Computed values

1. MgZn4O5 (R-3m), -1.5% biaxial strain in the (0001) plane: DFT-r2SCAN cell parameter a 2.969 Å, cell parameter along the c axis 37.29 Å, D_calc 6.402 g/cm³, mean nearest-neighbour distance 2.112 Å, d_min(Zn–first shell) 2.123 Å, longest center-to-vertex distance in the Zn coordination polyhedron 2.133 Å
2. Cd2HgS3 (I-4m2), +2% biaxial strain in the (001) plane: DFT-r2SCAN cell parameter a 4.262 Å, cell parameter along the c axis 17.10 Å, D_calc 5.576 g/cm³, mean nearest-neighbour distance 2.559 Å, d_min(Cd–first shell) 2.555 Å, longest center-to-vertex distance in the Cd coordination polyhedron 2.558 Å
3. YTiFe₁₁C (#44): DFT-PBE cell parameter a 4.821 Å, unit-cell parameter b 8.537 Å, cell parameter along the c axis 8.479 Å
4. Ge₂Ga₂Te₅ (#164): rev-vdW-DF2 cell parameter a 4.119 Å, cell parameter along the c axis 16.55 Å, D_calc 6.301 g/cm³, mean nearest-neighbour distance 2.839 Å
5. Sc₂InAl₂N₅ (#12): DFT-PBE cell parameter a 10.39 Å, unit-cell parameter b 3.095 Å, cell parameter along the c axis 7.567 Å, D_calc 5.141 g/cm³, mean nearest-neighbour distance 2.134 Å, conventional unit-cell parameter β 119.2 degrees
6. HfTiO4 (Pmmn), at 8 GPa: DFT-PBEsol cell parameter a 3.420 Å, unit-cell parameter b 3.450 Å, cell parameter along the c axis 10.02 Å, D_calc 8.157 g/cm³, mean nearest-neighbour distance 1.970 Å, d_min(O–first shell) 1.933 Å; vs observed: HfTiO4 (Pbcn) at ambient pressure: density 7.21 g/cm³
7. Co₁₀NiCu (#156), under biaxial strain of -1.6% in the (0001) plane: DFT-PBE cell parameter a 2.462 Å, cell parameter along the c axis 24.65 Å, D_calc 9.135 g/cm³, mean nearest-neighbour distance 2.456 Å, d_min(Ni–first shell) 2.462 Å, longest center-to-vertex distance in the Ni coordination polyhedron 2.507 Å
8. HfWO5 (Pmn21), -1.5% uniaxial strain along [100]: DFT-PBEsol cell parameter a 3.777 Å, unit-cell parameter b 3.906 Å, cell parameter along the c axis 13.31 Å, D_calc 7.479 g/cm³, mean nearest-neighbour distance 1.891 Å, d_min(W–first shell) 1.781 Å
9. AuBi₃ (#123): DFT-PBEsol cell parameter a 3.153 Å, cell parameter along the c axis 12.12 Å, D_calc 11.35 g/cm³, mean nearest-neighbour distance 2.857 Å, d_min(Bi–first shell) 2.758 Å, longest center-to-vertex distance in the Bi coordination polyhedron 3.303 Å
10. ordered Ge₀.₁₂₅Si₀.₈₇₅C (#156): DFT (LDA) cell parameter a 3.085 Å, cell parameter along the c axis 20.18 Å, D_calc 3.647 g/cm³, mean nearest-neighbour distance 1.883 Å
11. Mg₂GeSiN₄ (#7), +1.5% axial strain in the [100] direction: DFT (LDA) cell parameter a 5.125 Å, unit-cell parameter b 5.343 Å, cell parameter along the c axis 8.235 Å, D_calc 3.856 g/cm³, mean nearest-neighbour distance 1.836 Å, d_min(N–first shell) 1.740 Å
12. HfNb₂TiO₈ (#6), +2.4% axial strain in the [100] direction: DFT-r2SCAN cell parameter a 4.914 Å, unit-cell parameter b 3.027 Å, cell parameter along the c axis 9.437 Å, D_calc 6.390 g/cm³, mean nearest-neighbour distance 1.999 Å, d_min(Ti–first shell) 1.957 Å
13. WPtPd (#44), under biaxial strain of -3.6% in the (001) plane: DFT-PBEsol cell parameter a 2.657 Å, unit-cell parameter b 3.780 Å, cell parameter along the c axis 8.458 Å, D_calc 18.98 g/cm³, mean nearest-neighbour distance 2.657 Å, d_min(W–first shell) 2.657 Å
14. Bi₂RuFeO₆ (#146), under biaxial strain of -0.5% in the (0001) plane: DFT-PBEsol cell parameter a 5.590 Å, cell parameter along the c axis 13.41 Å, D_calc 9.207 g/cm³, mean nearest-neighbour distance 2.065 Å, d_min(Bi–first shell) 2.337 Å, longest center-to-vertex distance in the Bi coordination polyhedron 2.416 Å
15. TiSi₂O₆ (#5): DFT-PBEsol cell parameter a 9.385 Å, unit-cell parameter b 4.960 Å, cell parameter along the c axis 5.680 Å, D_calc 2.513 g/cm³, mean nearest-neighbour distance 1.642 Å, conventional unit-cell parameter β 91.36 degrees
16. Ti₈C₅ (#166), under biaxial strain of -0.75% in the (0001) plane: DFT-PBE cell parameter a 6.088 Å, cell parameter along the c axis 14.94 Å, D_calc 4.603 g/cm³, mean nearest-neighbour distance 2.109 Å, d_min(Ti–first shell) 2.100 Å, longest center-to-vertex distance in the Ti coordination polyhedron 2.155 Å; vs observed: unstrained Ti8C5 (trigonal ordered, R-3m): a = 6.115, c = 14.9 Å
17. MgCd₃Zn₄O₈ (#156): DFT-PBE cell parameter a 3.397 Å, cell parameter along the c axis 22.43 Å, D_calc 5.562 g/cm³, mean nearest-neighbour distance 2.030 Å, d_min(Cd–first shell) 2.180 Å, longest center-to-vertex distance in the Cd coordination polyhedron 2.240 Å
18. W3ReS4Se4 (P3m1), +2% biaxial strain in the (0001) plane: r²SCAN+D3(BJ) cell parameter a 3.299 Å, cell parameter along the c axis 25.06 Å, D_calc 8.306 g/cm³, mean nearest-neighbour distance 2.453 Å, d_min(W–first shell) 2.427 Å, longest center-to-vertex distance in the W coordination polyhedron 2.537 Å
19. TaNbO₅ (#107): DFT-PBEsol cell parameter a 5.231 Å, cell parameter along the c axis 9.585 Å, D_calc 4.480 g/cm³, mean nearest-neighbour distance 1.899 Å
20. Y₂InGaO₆ (#187), +1% axial strain in the [1-100] direction: DFT-PBEsol cell parameter a 3.614 Å, cell parameter along the c axis 11.76 Å, D_calc 5.758 g/cm³, mean nearest-neighbour distance 2.059 Å, d_min(Y–first shell) 2.275 Å, longest center-to-vertex distance in the Y coordination polyhedron 2.307 Å
21. Li₂TaNbO₆ (#146): DFT-r2SCAN cell parameter a 5.134 Å, cell parameter along the c axis 13.85 Å, D_calc 6.048 g/cm³, mean nearest-neighbour distance 1.927 Å, d_min(O–first shell) 1.894 Å, longest center-to-vertex distance in the O coordination polyhedron 2.279 Å
22. In₃GaSe₃S (#156), under biaxial strain of -3% in the (0001) plane: PBE+D3(BJ) cell parameter a 3.800 Å, cell parameter along the c axis 16.69 Å, D_calc 5.435 g/cm³, mean nearest-neighbour distance 2.555 Å, d_min(Ga–first shell) 2.492 Å, longest center-to-vertex distance in the Ga coordination polyhedron 2.610 Å
23. Ge7Si3 (R3m), at 2 GPa: DFT-PBE cell parameter a 3.967 Å, cell parameter along the c axis 48.53 Å, D_calc 4.463 g/cm³, mean nearest-neighbour distance 2.410 Å, d_min(Ge–first shell) 2.406 Å, longest center-to-vertex distance in the Ge coordination polyhedron 2.468 Å
24. α-tungsten disilicide, under biaxial strain of -1.5% in the (001) plane: DFT-PBEsol cell parameter a 3.156 Å, cell parameter along the c axis 7.867 Å, D_calc 10.17 g/cm³, mean nearest-neighbour distance 2.586 Å, d_min(W–first shell) 2.586 Å, longest center-to-vertex distance in the W coordination polyhedron 2.627 Å; vs observed: unstrained WSi2 (MoSi2 type, I4/mmm): a = 3.212, c = 7.835 Å; unstrained WSi2 (tetragonal, I4/mmm): density 9.87 g/cm³ (theoretical density)
25. CdZnNb₂S₇ (#5), under biaxial strain of +1.5% in the (001) plane: DFT-PBEsol cell parameter a 7.573 Å, unit-cell parameter b 10.92 Å, cell parameter along the c axis 6.319 Å, D_calc 3.781 g/cm³, mean nearest-neighbour distance 2.292 Å, d_min(S–first shell) 2.200 Å
26. HfSiC₂ (#160): DFT-r2SCAN cell parameter a 3.299 Å, cell parameter along the c axis 16.68 Å, D_calc 7.309 g/cm³, mean nearest-neighbour distance 1.965 Å, d_min(Hf–first shell) 2.096 Å, longest center-to-vertex distance in the Hf coordination polyhedron 2.213 Å
27. cubic barium bismuthate (#225): DFT-PBEsol cell parameter a 8.730 Å, D_calc 7.873 g/cm³, mean nearest-neighbour distance 2.331 Å, minimum distance from Bi to any other atom 2.129 Å; vs observed: a = 8.776 Å (diffraction); BaBiO3 (orthorhombic): density 7.88 g/cm³
28. Ge₅SSe₂Te₂ (#8): DFT-PBEsol cell parameter a 7.106 Å, unit-cell parameter b 3.994 Å, cell parameter along the c axis 16.32 Å, D_calc 5.844 g/cm³, mean nearest-neighbour distance 2.661 Å, conventional unit-cell parameter β 97.42 degrees
29. Mg₇Mn₅O₁₂ (#156): PBE+U cell parameter a 3.079 Å, cell parameter along the c axis 30.28 Å
30. ZrMoN₂ (#166), under biaxial strain of +0.75% in the (10-10) plane: DFT-PBE cell parameter a 3.185 Å, cell parameter along the c axis 15.15 Å, D_calc 7.995 g/cm³, mean nearest-neighbour distance 2.227 Å, d_min(Zr–first shell) 2.236 Å, longest center-to-vertex distance in the Zr coordination polyhedron 2.246 Å
31. SrAgSF (P4/nmm): DFT-PBEsol cell parameter a 4.040 Å, cell parameter along the c axis 8.914 Å, D_calc 5.629 g/cm³, mean nearest-neighbour distance 2.554 Å, d_min(F–first shell) 2.464 Å, longest center-to-vertex distance in the F coordination polyhedron 2.464 Å; vs observed: a = 4.059 Å
32. Sr₃V₂ReO₉ (#5): PBE+U cell parameter a 9.700 Å, unit-cell parameter b 5.630 Å, cell parameter along the c axis 6.894 Å, conventional unit-cell parameter β 90.30 degrees